{"formula": "Rb2TeBr6", "sg": "I4/m", "xc": "r2SCAN", "V/N [Å3/atom]": 35.8}
{"formula": "rhombohedral SrCaAsI", "sg": "R3m", "xc": "PET-OMAD-S (machine-learned potential)", "V/N [Å3/atom]": 32.2}
{"formula": "monoclinic Li4Sr3Sn2N6", "sg": "C2/m", "xc": "HSE06", "V/N [Å3/atom]": 14.4}
{"formula": "Sc2InGaN4", "sg": "Pm", "xc": "HSE06", "V/N [Å3/atom]": 13.8}
{"formula": "tetragonal RbLiMgS2", "sg": "I-4m2", "xc": "MACE-MPA-0+D3(BJ) (machine-learned potential)", "V/N [Å3/atom]": 22.9}
{"formula": "wurtzite BeO", "sg": "P63mc", "case": "ε_biax = +1.5% in the (11-20) plane", "expt.": "unstrained BeO (P63mc): volume = 6.90 Å³/atom (diffraction)", "xc": "Tersoff (force field)", "V/N [Å3/atom]": 7.6}
{"formula": "tetragonal SrAgSi3", "sg": "I4mm", "case": "ε_biax = -1.2% in the (110) plane", "xc": "PET-MAD-S 1.6 (machine-learned potential)", "V/N [Å3/atom]": 19.5}
{"formula": "rhombohedral In2Al5Sb7", "sg": "R3m", "xc": "HSE06", "V/N [Å3/atom]": 30.9}
{"formula": "tetragonal Mn2InSn", "sg": "P4/mmm", "xc": "HSE06", "remark": "not the ground state; doubtful", "V/N [Å3/atom]": 21.0}
{"formula": "Mg2ScWO6", "sg": "C2/m", "xc": "r2SCAN", "V/N [Å3/atom]": 11.0}
{"formula": "LaTi2SnC", "sg": "P4/mmm", "xc": "PBEsol", "V/N [Å3/atom]": 19.2}
{"formula": "ilmenite-type ZnSnO3", "sg": "R-3", "case": "-3% biaxial strain in the (0001) plane", "xc": "r2SCAN", "V/N [Å3/atom]": 11.0}
{"formula": "Mg3Zr4Al", "sg": "P4/mmm", "xc": "r2SCAN", "V/N [Å3/atom]": 21.2}
{"formula": "cubic FrCdI3", "sg": "Pm-3m", "xc": "LAK", "V/N [Å3/atom]": 44.9}
{"formula": "β-Sn", "expt.": "volume = 27.05 Å³/atom (diffraction)", "xc": "r2SCAN", "V/N [Å3/atom]": 27.6}
{"formula": "orthorhombic LiGaSSe", "sg": "I212121", "case": "ε_biax = -3% in the (010) plane", "xc": "PBEsol+D3", "V/N [Å3/atom]": 20.2}
{"formula": "cubic Ni3PtSi8", "sg": "Pm-3m", "xc": "GFN1-xTB (tight binding)", "V/N [Å3/atom]": 15.7}
{"formula": "Cs2PbCl2At2", "sg": "I4/mmm", "case": "at 6 GPa", "xc": "PBEsol", "V/N [Å3/atom]": 35.0}
{"formula": "orthorhombic Ba4In2AlGaO10", "sg": "Imm2", "xc": "PBEsol", "V/N [Å3/atom]": 15.3}
{"formula": "cubic Sc6In2CN", "sg": "Fm-3m", "xc": "PET-OMAD-S (machine-learned potential)", "V/N [Å3/atom]": 17.7}
{"formula": "trigonal TiNbNi2Zn2", "sg": "P-3m1", "case": "P = 20 GPa", "xc": "rVV10", "V/N [Å3/atom]": 12.6}
{"formula": "ScRhFeCd", "sg": "I-4m2", "xc": "r2SCAN", "remark": "doubtful: it relaxed to a cell whose proportions differ from the given one's by over 8%", "V/N [Å3/atom]": 16.5}
{"formula": "orthorhombic VHf2NbC4", "sg": "Cmmm", "xc": "PBEsol", "V/N [Å3/atom]": 11.1}
{"formula": "tetragonal Ba2IrH5", "sg": "I4mm", "xc": "HSE06", "V/N [Å3/atom]": 16.4}